GGA-PBEsol run on In2GaAl3N6 (space group Cm, No. 8), (001) in-plane biaxial strain of +1.5%, no out-of-plane cell relaxation finished: computed energy band gap = 1.54 eV
DFT-LDA run on Zn4S3Se (space group Pm), +1.5% uniaxial strain along [001], other dimensions held finished: computed energy band gap = 1.49 eV
HSE06@PBE run on SrCaHfZrO6 (space group F-43m, No. 216) finished: computed energy band gap = 5.38 eV
HSE run on PbHgSe2 (space group P3m1, No. 156) finished: computed energy band gap = 0.95 eV
GGA-PBEsol run on 27R-SiC (space group R3m), +0.8% uniaxial strain along [11-20] finished: computed energy band gap = 1.82 eV [experiment: unstrained SiC (4H polytype, P63mc): band gap = 3.26 eV]
HSE run on TiSiO4 (space group Cmmm), +1% biaxial strain in the (001) plane finished: computed energy band gap = 2.60 eV
r²SCAN run on 2H-BaMnO3 (space group P63/mmc), no spin finished: computed energy band gap = 0.00 eV
rev-vdW-DF2 run on W2Mo2SeTe7 (space group P3m1, No. 156), -1% (0001) biaxial strain finished: computed energy band gap = 0.53 eV
GGA-PBE run on SnWO5 (space group Pm), -1.2% uniaxial strain along [100] finished: computed energy band gap = 0.46 eV
GW (G₀W₀@LDA) run on ScHF2 (space group P4/mmm, No. 123) finished: computed energy band gap = 6.81 eV
HSE06@PBE run on alpha-GaPO4 (space group P3121, No. 152) finished: computed energy band gap = 6.31 eV [experiment: band gap = 7.1 eV]
revPBE run on Ta2Nb2C2TeS (space group Pmm2, No. 25) finished: computed energy band gap = 0.00 eV
GGA-PBE run on InGaP2 (space group R3m, No. 160), -1% (0001) biaxial strain finished: computed energy band gap = 0.64 eV [experiment: unstrained InGaP2 (phase not stated): band gap = 1.8 eV]
PBE+rVV10L+U run on CdMnTe2 (space group Cmmm, No. 65), +2% (100) biaxial strain finished: computed energy band gap = 0.00 eV [experiment: unstrained CdMnTe2 (alloy, F-43m): band gap = 2.2 eV (293 K, optical absorption edge)]
PBE0@PBE run on WZ AlAs, same cell size and shape as GaAs finished: computed energy band gap = 3.05 eV [experiment: unstrained AlAs (F-43m): band gap = 2.16 eV (approximate)]
GGA-PBE run on SiO2 (space group I41/amd, No. 141) finished: computed energy band gap = 6.14 eV [experiment: SiO2 (amorphous): band gap = 9.3 eV (photoconductivity)]
r²SCAN run on MgZn7S6Se2 (space group P3m1), -1.5% biaxial strain in the (0001) plane finished: computed energy band gap = 2.15 eV
HSE run on ScB3O6 (space group C2) finished: computed energy band gap = 6.18 eV
HSE run on ZnCl2 (space group R-3m, No. 166) finished: computed energy band gap = 5.75 eV
HSE03 run on CrMo3O12 (space group Pm) finished: computed energy band gap = 2.01 eV
PBE+D3(BJ) run on CuInP2Se6 (space group P-31c, No. 163), +1.5% (0001) biaxial strain (remark: doubtful: the gap is so narrow that the bands may be crossed or inverted) finished: computed energy band gap = 0.07 eV
HSEsol run on Li3SbO4 (space group I4/mmm, No. 139), +1.6% (001) biaxial strain finished: computed energy band gap = 3.43 eV
B3LYP run on HfTiZr2O8 (space group Immm, No. 71) finished: computed energy band gap = 4.34 eV
r²SCAN run on Sc4InN5 (space group Immm), +3% biaxial strain in the (001) plane finished: computed energy band gap = 0.95 eV
r²SCAN run on Pd4Au3Ag2Sn3 (space group P-3m1, No. 164), -1.2% (11-20) biaxial strain finished: computed energy band gap = 0.00 eV
DFT-LDA run on Pd2Se3S (space group P21, No. 4), uniaxial [010] strain of +1%, laterally clamped finished: computed energy band gap = 0.00 eV
PBE0@PBE run on Zn3SSe2 (space group I-4m2, No. 119) finished: computed energy band gap = 3.38 eV
PBE0@PBE run on As3N5 (space group Imm2, No. 44), +2.4% (100) biaxial strain finished: computed energy band gap = 3.02 eV
revTPSS run on TaNbAsP (space group Pmm2, No. 25), (001) in-plane biaxial strain of +1.5%, no out-of-plane cell relaxation finished: computed energy band gap = 0.00 eV
GGA-PBEsol run on ScAuSn (space group F-43m, No. 216), same cell size and shape as LuAuSn (remark: doubtful: the gap is so narrow that the bands may be crossed or inverted) finished: computed energy band gap = 0.11 eV
GGA-PBE run on ScAlBN3 (space group P3m1, No. 156) finished: computed energy band gap = 2.30 eV
r²SCAN run on Pb3STe2 (space group I4/mmm, No. 139) finished: computed energy band gap = 0.58 eV